PbWS2Se2 [P2/m] / rev-vdW-DF2 / crystallographic density D_x 7.372 g/cm^3 / mean nearest-neighbour (NN) spacing 2.525 angstrom / cell length a 5.657 angstrom / lattice constant b 3.393 angstrom / lattice parameter c 7.259 angstrom / conventional unit-cell parameter β 97.60 °
cubic perovskite SrNbO3 / r2SCAN meta-GGA / crystallographic density D_x 5.762 g/cm^3 / mean nearest-neighbour (NN) spacing 2.186 angstrom / cell length a 4.038 angstrom / mean bond length between the Sr site and its 12 nearest neighbours 2.856 angstrom; vs experiment: a = 4.02 Å (cubic perovskite)
MgCu2-type HfMo2, under uniaxial strain of -0.5% in the [110] direction / r2SCAN meta-GGA / crystallographic density D_x 11.47 g/cm^3 / mean nearest-neighbour (NN) spacing 2.813 angstrom / smallest first-neighbour distance of hafnium 3.118 angstrom / distance from Hf to its farthest first-shell neighbor 3.271 angstrom / ⟨ε_⊥⟩ 0.169 %; vs experiment: unstrained HfMo2 (phase not stated): density 11.5 g/cm³ (approximate)
NaBiTeSe [P3m1], P3m1 order with 50% unlike pairs / DFT (PBE) / crystallographic density D_x 4.813 g/cm^3 / mean nearest-neighbour (NN) spacing 2.890 angstrom / cell length a 5.152 angstrom / lattice parameter c 26.33 angstrom
rhombohedral YSc3Al4N8 [R-3m, #166] / DFT (PBE) / crystallographic density D_x 4.424 g/cm^3 / mean nearest-neighbour (NN) spacing 2.137 angstrom / cell length a 6.202 angstrom / lattice parameter c 15.00 angstrom / mean bond length between the Y site and its 6 nearest neighbours 2.292 angstrom
hcp Al [P63/mmc, #194] / DFT (PBEsol) / crystallographic density D_x 2.748 g/cm^3 / mean nearest-neighbour (NN) spacing 2.839 angstrom / cell length a 2.839 angstrom / lattice parameter c 4.672 angstrom / mean bond length between the Al site and its 12 nearest neighbours 2.846 angstrom; vs experiment: Al (Fm-3m): density 2.699 g/cm³ (nominal density)
V6SiAs [Pm-3], -0.5% uniaxial strain along [001] / r2SCAN meta-GGA / crystallographic density D_x 6.558 g/cm^3 / mean nearest-neighbour (NN) spacing 2.382 angstrom / smallest first-neighbour distance of silicon 2.608 angstrom / distance from Si to its farthest first-shell neighbor 2.619 angstrom / ⟨ε_⊥⟩ 0.140 %
cubic K [Im-3m, #229] / DFT (PBEsol) / crystallographic density D_x 0.925 g/cm^3 / mean nearest-neighbour (NN) spacing 4.501 angstrom / cell length a 5.198 angstrom / mean bond length between the K site and its 8 nearest neighbours 4.501 angstrom; vs experiment: density 0.862 g/cm³ (at STP), a = 5.344 Å (bcc, 298 K)
cubic LuBiAl2O6 [Fm-3m, #225] / DFT (PBEsol) / crystallographic density D_x 8.757 g/cm^3 / mean nearest-neighbour (NN) spacing 2.003 angstrom / cell length a 7.399 angstrom / mean bond length between the Bi site and its 12 nearest neighbours 2.616 angstrom
rhombohedral CoCO3 [R-3c, #167] / DFT (PBEsol) / crystallographic density D_x 4.383 g/cm^3 / mean nearest-neighbour (NN) spacing 1.451 angstrom / cell length a 4.620 angstrom / lattice parameter c 14.63 angstrom / mean bond length between the Co site and its 6 nearest neighbours 2.072 angstrom; vs experiment: density 4.13 g/cm³ (given as relative density), a = 4.662, c = 14.963 Å (calcite type)
cubic Cu2O [Pn-3m, #224] / DFT (PBEsol) / crystallographic density D_x 6.269 g/cm^3 / mean nearest-neighbour (NN) spacing 1.833 angstrom / cell length a 4.232 angstrom / mean bond length between the Cu site and its 2 nearest neighbours 1.833 angstrom; vs experiment: density 6.1 g/cm³ (Cu2O type, 293 K, X-ray density), a = 4.27 Å
monoclinic Pt2PAsSe6 [Cm, #8] / rev-vdW-DF2 / crystallographic density D_x 7.097 g/cm^3 / mean nearest-neighbour (NN) spacing 2.430 angstrom / cell length a 6.468 angstrom / lattice constant b 11.24 angstrom / lattice parameter c 6.612 angstrom / conventional unit-cell parameter β 109.2 °
LiZn [P4/mmm] / DFT (PBEsol) / crystallographic density D_x 4.263 g/cm^3 / mean nearest-neighbour (NN) spacing 2.636 angstrom
Cu3Au-type ZrIr3, +0.5% equibiaxial strain in (001) / DFT (PBE) / crystallographic density D_x 17.54 g/cm^3 / mean nearest-neighbour (NN) spacing 2.813 angstrom / smallest first-neighbour distance of iridium 2.813 angstrom / distance from Ir to its farthest first-shell neighbor 2.827 angstrom / (001) out-of-plane strain -0.509 %
orthorhombic Sr2BiNbO6 [Pmm2, #25] / DFT (PBEsol) / crystallographic density D_x 5.718 g/cm^3 / mean nearest-neighbour (NN) spacing 2.084 angstrom / cell length a 3.977 angstrom / lattice constant b 7.820 angstrom / lattice parameter c 5.352 angstrom / mean bond length between the Sr site and its 8 nearest neighbours 2.758 angstrom
AuCu3-type YSn3 [Pm-3m] / DFT (PBE) / crystallographic density D_x 7.009 g/cm^3 / mean nearest-neighbour (NN) spacing 3.341 angstrom / cell length a 4.724 angstrom / mean bond length between the Sn site and its 12 nearest neighbours 3.341 angstrom; vs experiment: a = 4.667 Å (experimental value quoted from Kawashima et al.)
trigonal MgHgO2 [P3m1, #156] / DFT (PBE) / crystallographic density D_x 7.104 g/cm^3 / mean nearest-neighbour (NN) spacing 2.078 angstrom / cell length a 3.429 angstrom / lattice parameter c 23.59 angstrom / mean bond length between the Hg site and its 4 nearest neighbours 2.274 angstrom
antiperovskite Fe3PdN / DFT (PBE) / crystallographic density D_x 8.325 g/cm^3 / mean nearest-neighbour (NN) spacing 2.089 angstrom / cell length a 3.858 angstrom / mean bond length between the Pd site and its 12 nearest neighbours 2.728 angstrom; vs experiment: a = 3.866 Å (perovskite-like, M on 1a corner site)
B20 NiSi, under uniaxial strain of +1% in the [001] direction / DFT (PBEsol) / crystallographic density D_x 6.448 g/cm^3 / mean nearest-neighbour (NN) spacing 2.343 angstrom / smallest first-neighbour distance of silicon 2.343 angstrom / distance from Si to its farthest first-shell neighbor 2.433 angstrom / ⟨ε_⊥⟩ -0.411 %; vs experiment: unstrained NiSi (B31 (MnP type), Pnma): density 5.86 g/cm³
rhombohedral CrFeIr4Ge2 [R-3m, #166] / DFT (PBEsol) / crystallographic density D_x 15.30 g/cm^3 / mean nearest-neighbour (NN) spacing 2.512 angstrom / cell length a 4.231 angstrom / lattice parameter c 21.46 angstrom / Ir-site bond distance averaged over the first neighbor shell 2.714 angstrom
hexagonal Li6CuZn [P-6m2, #187] / r2SCAN meta-GGA (remark: doubtful: the cell may not be fully relaxed) / crystallographic density D_x 2.257 g/cm^3 / mean nearest-neighbour (NN) spacing 2.725 angstrom / cell length a 5.643 angstrom / lattice parameter c 4.549 angstrom / mean bond length between the Zn site and its 12 nearest neighbours 2.795 angstrom
Ta4AlC3 [P63/mmc] / DFT (PBE) / crystallographic density D_x 12.64 g/cm^3 / mean nearest-neighbour (NN) spacing 2.282 angstrom / cell length a 3.137 angstrom / lattice parameter c 24.26 angstrom / Ta-site bond distance averaged over the first neighbor shell 2.213 angstrom; vs experiment: density 12.92 g/cm³ (α, theoretical density from lattice parameters), a = 3.09, c = 23.7 Å (β)
SiO2 [P6222] / DFT (PBE) / crystallographic density D_x 2.374 g/cm^3 / mean nearest-neighbour (NN) spacing 1.623 angstrom / cell length a 5.106 angstrom / lattice parameter c 5.585 angstrom / shortest interatomic distance involving Si 1.623 angstrom; vs experiment: density 2.533 g/cm³ (high quartz (hexagonal, called α in source), high-temperature form), a = 5.01, c = 5.47 Å (β-quartz, high-temperature phase)
cubic Co3NiSi8 [Pm-3m, #221], -3% equibiaxial strain in (110) / DFT (PBE) / crystallographic density D_x 5.125 g/cm^3 / mean nearest-neighbour (NN) spacing 2.272 angstrom / smallest first-neighbour distance of cobalt 2.269 angstrom / distance from Co to its farthest first-shell neighbor 2.315 angstrom / (110) out-of-plane strain 2.344 %